Calculated properties

## TiTa$_{2}$Ru (space group I4/mmm)
GAM results
calculated VBM–CBM gap: 0.0 eV

## Pb$_{2}$O$_{3}$ (space group P2$_{1}$/c), under uniaxial strain of +2% in the [100] direction
r²SCAN results
lowest Γ-point phonon frequency excluding acoustic modes (imaginary reported as negative): 39.20 cm^-1
mean clamped-ion dielectric constant: 6.513
orientationally averaged refractive index in the long-wavelength limit: 2.552

## SrPbSSe (space group R3m)
LDA results
calculated lowest direct band-gap energy E$_{dir}$: 1.413 eV

## BeCu2GeSeS3 (space group Cm)
r2SCAN+rVV10 results
volume: 18 Å3/atom

## ZrSi2 (space group Cmcm), -1.5% uniaxial strain along [100]
PBEsol results
volume: 16 Å3/atom
observed: unstrained ZrSi2 (Cmcm): volume 16.71 Å³/atom (diffraction)

## MnIr$_{2}$ (space group Cmmm), ε = +3.6% along [010], all other strain components zero
r2SCAN+rVV10 results
near-Fermi-level density of states (DOS, window half-width ≈ 0.2 eV): 0.955 states/eV per atom
spin polarization near the Fermi level: 53.26 %
largest on-site spin moment: 3.554 μ_B
E$_{strained}$ − E$_{unstrained}$: 21.93 meV per atom
uniaxial normal stress (compression negative): 13.41 GPa

## Rb$_{2}$NaRhI$_{4}$Br$_{2}$ (space group C2/m)
r²SCAN results
calculated VBM–CBM gap: 1.6 eV

## ordered ZnGa$_{0.5}$Al$_{0.5}$ (space group C2/m)
HSE03 results
near-Fermi-level density of states (DOS, window half-width ≈ 0.2 eV): 0.294 states/eV per atom
average band velocity magnitude at E$_{F}$: 14.04 10⁵ m/s

## InLa$_{2}$ (space group Cmcm)
PET-MAD-S 1.6 (machine-learned potential) results
remark: doubtful: it relaxed to a cell whose proportions differ from the given one's by over 8%
formation energy per atom: -0.5 eV/atom

## ordered Cd$_{0.25}$Hg$_{0.25}$Zn$_{0.5}$S (space group R3m)
TASK results
directional harmonic mean hole mass ⟨1/m$_{h}$*⟩⁻¹: 0.497 mₑ

## PdAuAgIn (space group Pmmm)
PBEsol results
Poisson's ratio (Voigt–Reuss–Hill average): 0.390
speed of sound (longitudinal, polycrystalline): 3.798 km/s
transverse elastic wave velocity in the polycrystal: 1.613 km/s
Θ$_{D}$ (elastic): 211.3 K

## WS (space group I41md)
r²SCAN results
lowest Γ-point phonon frequency excluding acoustic modes (imaginary reported as negative): 43.21 cm^-1

## RbGaPH (space group P3m1)
r²SCAN results
formation energy per atom: -0.5 eV/atom

## ordered Sn$_{0.25}$Ge$_{0.5}$Si$_{0.25}$Te$_{2}$ (space group P$\bar{4}$)
PBEsol results
directional harmonic mean hole mass ⟨1/m$_{h}$*⟩⁻¹: 0.384 mₑ
Hill shear modulus: 5.40 GPa
isotropic Young's modulus in the Voigt–Reuss–Hill (VRH) scheme: 14.31 GPa
C$_{11}$: 25.26 GPa
C$_{12}$: 0.52 GPa

## La$_{4}$Sc (space group R$\bar{3}$m), under an applied pressure of 2 GPa
optB88-vdW results
volume: 33 Å3/atom

## zinc-blende AlAs (space group F-43m), +1% biaxial strain in the (111) plane
r²SCAN results
E$_{strained}$ − E$_{unstrained}$: 2.424 meV per atom
avg. in-plane stress (+ = tension): 1.681 GPa

## MnAl$_{2}$ (space group P6/mmm)
HSE06 results
remark: not the ground state
net magnetic moment μ: 1.3 μ_B/atom

## Sn$_{5}$Ge$_{4}$Si$_{3}$ (space group Cm)
HSE06 results
near-Fermi-level density of states (DOS, window half-width ≈ 0.4 eV): 0.069 states/eV per atom

## MgNb$_{2}$Si$_{2}$ (space group P4/mbm)
PET-OMat-S (machine-learned potential) results
formation energy per atom: -0.4 eV/atom

## BaCuSn (space group P63/mmc)
MACE-MPA-0 (machine-learned potential) results
remark: without LO-TO splitting
top zone-centre optical mode: 149 cm^-1

## Sb2S2Se (space group R3m)
HSE06+D3(BJ) results
calculated VBM–CBM gap: 0.5 eV
observed: Sb2S2Se (alloy, Pnma): band gap 1.42 eV (film, optical transmission)

## SnCdTe$_{2}$ (space group P3m1), at the lattice parameters of SnZnTe$_{2}$
rVV10 results
remark: without LO-TO splitting
top zone-centre optical mode: 175 cm^-1

## Al$_{2}$Si$_{2}$S$_{5}$O (space group Cm)
HISS results
volume: 17 Å3/atom

## ZrPd3Au2 (space group Cmmm)
PBEsol results
lowest Γ-point phonon frequency excluding acoustic modes (imaginary reported as negative): 87.80 cm^-1

## BTe (space group R3m)
DD-r2SCANH results
calculated VBM–CBM gap: 2.1 eV

## SrCu$_{2}$SiSe$_{4}$ (space group I$\bar{4}$2m)
BEEF-vdW results
volume: 24 Å3/atom

## Ti$_{3}$VCN$_{3}$ (space group P4mm)
PBEsol results
remark: without LO-TO splitting
top zone-centre optical mode: 659 cm^-1

## Ba$_{5}$Sb$_{2}$OS (space group P4/mmm)
MACE-MPA-0 (machine-learned potential) results
C$_{44}$: 16.86 GPa
Poisson's ratio (Voigt–Reuss–Hill average): 0.255
speed of sound (longitudinal, polycrystalline): 3.466 km/s
transverse elastic wave velocity in the polycrystal: 1.989 km/s
Θ$_{D}$ (elastic): 196.6 K

## BaSrPdAg (space group Amm2), -2% biaxial strain in the (001) plane
PBEsol results
near-Fermi-level density of states (DOS, window half-width ≈ 0.2 eV): 0.504 states/eV per atom
average band velocity magnitude at E$_{F}$: 5.108 10⁵ m/s
E$_{strained}$ − E$_{unstrained}$: 4.305 meV per atom
avg. in-plane stress (+ = tension): -1.170 GPa

## Ba2LaRuO6 (space group R-3), +2% uniaxial strain along [0001]
PBEsol results
remark: not the ground state
calculated VBM–CBM gap: 0.1 eV

## ordered Sc$_{0.25}$Al$_{0.75}$N (space group Amm2), under an applied pressure of 2 GPa
HSE06 results
calculated VBM–CBM gap: 4.1 eV

## YZr$_{3}$ (space group Pmm2)
MACE-MPA-0 (machine-learned potential) results
compression modulus: 79 GPa